r2SCAN meta-GGA predicts that trigonal Pt3Ni2 in P-3m1, no. 164 (on the lattice of Al3Ni2) has a density of states within about 0.2 eV of the Fermi energy of 1.607 states/eV per atom. DFT (PBEsol) gives orthorhombic SnGeO4 in Cmmm, no. 65 a computed Eg^dir of 0.964 eV. DFT (PBEsol) gives trigonal HfTiCN in P3m1, no. 156 an atomic volume of 11 Å3/atom. DFT (PBE) predicts that alpha-Mg (-3% biaxial strain in the (0001) plane) has a resistivity–mean free path product in the basal plane of 10.38 10⁻¹⁶ Ω m², a ρλ figure of merit for c-axis transport of 8.282 10⁻¹⁶ Ω m² and a mean biaxial stress (tension positive) of -1.764 GPa. DFT (PBE) gives cubic V3Sb in Pm-3n, no. 223 (on the lattice of Nb3Sb) a frequency of the lowest Γ-point optical mode (negative values denote imaginary frequencies) of -70.71 cm^-1. PET-OMat-S (machine-learned potential) predicts that rutile-type RuO2 (-0.5% uniaxial strain along [110]) has a strain energy Es of 0.355 meV per atom and a uniaxial stress (tension positive) of -2.119 GPa. DFT (PBEsol) predicts that trigonal B2NP in P3m1, no. 156 has an atomic volume of 9 Å3/atom. GLLB-SC gives calcite-type CdCO3 a harmonic mean of the directional hole effective masses of 1.651 m_0. DFT (PBEsol) gives tetragonal Hf2AlNbN4 in I-4m2, no. 119 an atomic volume of 11 Å3/atom. DFT (PBEsol) predicts that CrB-type CaSi (at 6 GPa) has a cell length a of 4.323 Å, a length of lattice vector b of 10.34 Å, a length of lattice vector c of 3.771 Å, a density ρ of 2.686 g/cc, a nearest-neighbor distance averaged over all atoms of 2.670 Å and a minimum distance from Ca to its nearest neighbors of 2.960 Å. Experiment gives CaSi (Cmcm) a = 4.59, b = 10.795, c = 3.91 Å (diffraction, on the paper's own axes). Experiment gives CaSi (orthorhombic, Cmcm) at ambient pressure a density of 2.39 g/cm³ (298 K). DFT (PBEsol) gives trigonal BeZnS2 in P3m1, no. 156 (+2% uniaxial strain along [0001]) (remark: without LO-TO splitting) a highest-frequency Γ mode without LO–TO splitting of 546 cm^-1. r2SCAN+D3(BJ) gives cubic K4BrCl3 in Pm-3m, no. 221 an electron effective mass of 0.43 m_0.